Simulation summary

RbSO4F (P-1, triclinic), P-for-O substitution (site 4 of 4), 1/16 substitution by r2SCAN => substitution energy -0.38 eV
barium lanthanum palladium antimonide BaLaPd2Sb2 (P-3m1, trigonal), P-for-Sb substitution, 1/8 substitution by PBEsol => substitution energy -0.28 eV
MgCd2SSe2 (Cmc2_1, orthorhombic), (100)-oriented surface, 6.3 Å thick by HSE06 => surface energy σ 0.35 J/m²
CoPtCu intermetallic (P4mm, tetragonal), (110)-oriented surface, 5.7 Å thick by r2SCAN+rVV10 => workfunction 5.09 eV
BaSrS2O8 (P-3m1, trigonal), La-for-Sr substitution, 16.7% La substitution by HSE06 => calculated largest eigenvalue gap in the neighborhood of the Fermi level 5.646 eV, calculated highest occupied to lowest unoccupied eigenvalue gap 0.661 eV, net spin magnetization integrated over the cell 1 μB, largest atomic spin magnetic moment 0.337 μB
VNi3 intermetallic (Pmmn, orthorhombic) by MEAM (force field) => V/N 12.0 Å^3/atom; vs experiment: VNi3 (I4/mmm): volume 11.14 Å³/atom (diffraction)
Ag2Zn5Al intermetallic (I4/mmm, tetragonal), neutral Ag-on-Al antisite defect, vs. pure elements, 32 atoms/cell by PET-OMAD-S (machine-learned potential) => ΔE_f -0.26 eV
zirconium niobium titanium germanide Zr3NbTi2Ge4 (Amm2, orthorhombic) by PBEsol+DMFT => maximum long-time d-shell magnetic moment in the paramagnetic phase 0.295 μB, maximum equal-time d-shell moment 1.746 μB, effective mass enhancement 1.153
TiV intermetallic (P4/nmm, tetragonal), (001)-oriented surface, 19.3 Å thick by LDA => density of states within about 0.2 eV of the Fermi energy 1.620 states/eV per atom
Zr4NiAg intermetallic (P4/mcc, tetragonal) by r2SCAN => density of states within about 0.4 eV of the Fermi energy 1.180 states/eV per atom
Ga2AsBi (I-42d, tetragonal) by PET-OMat-S (machine-learned potential) => bulk modulus 44 GPa
Ti2FeIn intermetallic (P4/mmm, tetragonal), (110)-oriented surface, 4.1 Å thick by r2SCAN => surface energy σ 1.59 J/m²
Ti7Rh intermetallic (Immm, orthorhombic), (010)-oriented surface, 11.2 Å thick by r2SCAN+D3(BJ)+SOC => workfunction 4.41 eV
HgZn3SSe3 (Cm), (010) surface, 10.0 Å film by LDA => EA 4.62 eV
zirconium cobalt nickel silicide Zr3CoNiSi3 (Amm2, orthorhombic), Fe-for-Ni substitution, 1/6 substitution by PBEsol => substitution energy 0.43 eV
zirconium tantalum oxide ZrTaO4 (P2_1/c, monoclinic), (001)-oriented surface, 7.9 Å thick by LDA (remark: doubtful: it includes the strain energy of another functional's geometry) => surface energy σ 1.74 J/m²
Nb4Mo intermetallic (I4/m, tetragonal), (110)-oriented surface, 20.6 Å thick by HSE12 (remark: doubtful: it includes the strain energy of another functional's geometry) => surface energy σ 2.55 J/m²
calcium platinum oxide CaPt2O4 (P4_2/mmc, tetragonal), Sb-for-Pt substitution, 1/8 substitution by r2SCAN+rVV10 => density of states within about 0.4 eV of the Fermi energy 0.514 states/eV per atom
Zr3Nb2MoN6 (P-6m2) by r2SCAN => cell parameter a 3.042 Å, c-axis length 16.73 Å
ordered Mg0.75Zn0.25O (C2/c, monoclinic) by r2SCAN => calculated largest eigenvalue gap in the neighborhood of the Fermi level 4.101 eV, calculated highest occupied to lowest unoccupied eigenvalue gap 4.101 eV
ordered Zr0.25Ti0.75Se3 (Cm, monoclinic) by r2SCAN+D3(BJ) => mixing enthalpy with respect to P21/m ZrSe3 and P21/m TiSe3 8.526 meV per atom
AgCu2SbTe4 (I-42m, tetragonal), neutral Ag-site vacancy, cell size N_atoms = 40 by PBEsol => density of states within about 0.4 eV of the Fermi energy 0.408 states/eV per atom
TeS2 (C2), sheet, 4 layers by sX-LDA => E_vac − E_VBM 6.03 eV
RuCuO4 (P21/c) by SevenNet-0 (machine-learned potential) => G_H 37.90 GPa, VRH Young's modulus 104.3 GPa, Poisson's ratio (Hill) 0.375, longitudinal wave velocity of the polycrystalline aggregate 5.616 km s⁻¹, transverse acoustic velocity v_T in polycrystalline form 2.508 km s⁻¹, Debye temperature derived from elastic moduli 384.7 K